compound & symmetry & case & functional & remark & result & measured \\
\hline
white tin (tin) & - & under biaxial strain of +2.4% in the (001) plane, other dimensions fixed & DFT-PBE & - & average DOS within approximately ±0.2 eV of the Fermi level 0.498 states/eV per atom; mean Fermi speed 12.62 10⁵ m/s & - \\
rhombohedral AlBP₂ & R3m & under biaxial strain of -0.5% in the (112̄0) plane & DFT-PBE & - & atomic volume 16.3 A^3/atom & - \\
AlN & F-43m & - & hybrid DFT (HSE06) & - & computed energy band gap 4.57 eV & band gap = 5.4 eV (zincblende, 0 K) \\
trigonal RuCuNi & P3m1 & - & DFT (r2SCAN) & - & stiffness matrix element C13 132.2 GPa; stiffness matrix element C33 380.5 GPa; stiffness matrix element C44 84.06 GPa; direction-averaged ω_p 6.228 eV; intraband plasma energy for polarisation parallel to the basal plane 6.617 eV; c-axis unscreened plasma energy 5.366 eV & - \\
tetragonal InKTe₂ & I4/mcm & - & DFT-PBEsol & - & computed energy band gap 0.91 eV & - \\
orthorhombic cadmium(II) chloride & Pnnm & - & DFT-PBEsol & without LO-TO splitting & maximum zone-center phonon frequency (no LO-TO splitting) 274 cm⁻¹ & - \\
tetragonal Au₂LaB₂ & I4/mmm & - & DFT-PBEsol & - & out-of-plane (c-axis) ρλ product 12.71 10⁻¹⁶ Ω m² & - \\
cubic strontium chloride & - & - & PBE+D3 & - & atomic volume 28.5 A^3/atom & volume = 28.30 Å³/atom (diffraction) \\